DFT results

Li4Sr3AlP2 (R3m); r2SCAN; computed VBM–CBM gap: 0.0 eV
Ba2PtH6 (I4/mmm); HSE06; computed VBM–CBM gap: 2.1 eV
K3SbSe4 (R3c); r2SCAN+rVV10; computed VBM–CBM gap: 1.8 eV
YAgS2 (Pm); r2SCAN; computed VBM–CBM gap: 1.2 eV
NaTaO3 (R-3); r2SCAN; computed VBM–CBM gap: 5.2 eV [observed: NaTaO3 (perovskite): band gap = 4.0 eV (undoped photocatalyst)]
Pb2HfO6 (P21/c); HSE06+D3; computed VBM–CBM gap: 1.4 eV
Ba2SrTeO6 (C2/m); HSE06; computed VBM–CBM gap: 5.3 eV
TlAlSiS4 (I222); HSE06; computed VBM–CBM gap: 4.4 eV
ordered CsSe0.5S0.5 (Imm2); r2SCAN+rVV10; computed VBM–CBM gap: 1.7 eV
Tl2C2O5 (C2/c); HSE06; computed VBM–CBM gap: 4.3 eV
TaTe2I2 (P-1); HSE06; computed VBM–CBM gap: 1.0 eV
LuSbO4 (I-4m2); HSE06; computed VBM–CBM gap: 4.0 eV
LiCd7PdRh15O32 (Cm); HSE06; computed VBM–CBM gap: 1.6 eV
BaTiF6 (barium hexafluorotitanate) (R-3m); DD-r2SCANH with spin-orbit coupling; computed VBM–CBM gap: 9.6 eV
KYZnTe3 (Cmcm); HSE06; computed VBM–CBM gap: 2.1 eV
HfGeO4 (hafnium germanate) (I41/a); HSE06; computed VBM–CBM gap: 6.2 eV
Ca3O(OH)4 (R-3m); HSE06; computed VBM–CBM gap: 5.7 eV
MoNi3Ge4 (Pm); r2SCAN; computed VBM–CBM gap: 0.0 eV
ThCu2 (P6/mmm); PBE; computed VBM–CBM gap: 0.0 eV
sulvanite copper niobium selenide (P-43m); r2SCAN+rVV10; computed VBM–CBM gap: 1.5 eV [observed: band gap = 2.13 eV (optical)]
BeAl2O4 (beryllium aluminum oxide) (P-3m1); HSE06; computed VBM–CBM gap: 8.4 eV [observed: BeAl2O4 (Pnma): band gap = 9.0 eV (approximate value)]
YCr4Al8 (I4/mmm); r2SCAN; computed VBM–CBM gap: 0.0 eV
ilmenite-type lithium tantalate; HSE06; computed VBM–CBM gap: 6.1 eV [observed: LiTaO3 (R3c): band gap = 4.8 eV (powder, UV-vis diffuse reflectance)]
PbSbO2Cl (I4mm); HSE06; computed VBM–CBM gap: 2.6 eV